First-principles data

In the lab, Si3N4 (P31c) shows a formation enthalpy of -1.227 eV/atom (powder, 298.15 K, fluorine combustion calorimetry). PBE+D4 gives α-Si<sub>3</sub>N<sub>4</sub> (remark: doubtful: it includes the strain energy of another functional's geometry) a formation energy per atom of -1.22 eV atom⁻¹.
DFT-PBE gives TmV<sub>4</sub>Ni<sub>5</sub>In<sub>2</sub> (space group P4/mbm) a formation energy per atom of -0.08 eV atom⁻¹.
SevenNet-0 (machine-learned potential) predicts that ordered Ru<sub>2</sub>Ge<sub>0.5</sub>Si<sub>0.5</sub> (space group P-6m2) has a formation energy per atom of -0.21 eV atom⁻¹.
In the lab, AlCu (η2, C2/m) shows a formation enthalpy of -39.9 kJ/mol, or -0.207 eV/atom. DFT-PBEsol gives AlCu (space group R-3m) (remark: doubtful: it includes the strain energy of another functional's geometry) a formation energy per atom of -0.11 eV atom⁻¹.